First-principles data

CdZn2SeTe2 (Cm), in the CdZn2STe2 lattice; HSE06; calculated smallest direct gap: 1.810 eV
CuPt-ordered InGaAs2 (R3m), biaxially strained by +0.5% in the (0001) plane; HSE06; calculated smallest direct gap: 0.202 eV [measured: Ga0.5In0.5As (alloy, F-43m): band gap 0.72 eV (polycrystal, 300 K, direct, n = 5e16 to 2.5e18 cm-3, photoconductivity)]
LaAl2ScO6 (P3m1); HSEsol; calculated smallest direct gap: 4.366 eV
CuGaSSe (Cc); B3LYP; calculated smallest direct gap: 1.762 eV [measured: CuGaSSe (I-42d): band gap 2.08 eV (experimental value quoted from Samanta)]
GeSi2O6 (C2), biaxially strained by +1% in the (001) plane; r²SCAN; calculated smallest direct gap: 5.646 eV
CsGeI3 (R3m); GW (G0W0@PBE); calculated smallest direct gap: 0.803 eV [measured: band gap 1.6 eV]
wurtzite CdTe (P63mc), +0.5% biaxial strain in the (0001) plane; GGA-PBEsol; calculated smallest direct gap: 0.683 eV [measured: CdTe (wurtzite, P63mc): band gap 1.53 eV (nanostructure, micro-photoluminescence)]
15R-ZnS (R3m); TPSS; calculated smallest direct gap: 2.237 eV [measured: ZnS (β, F-43m): band gap 3.6 eV (0 K)]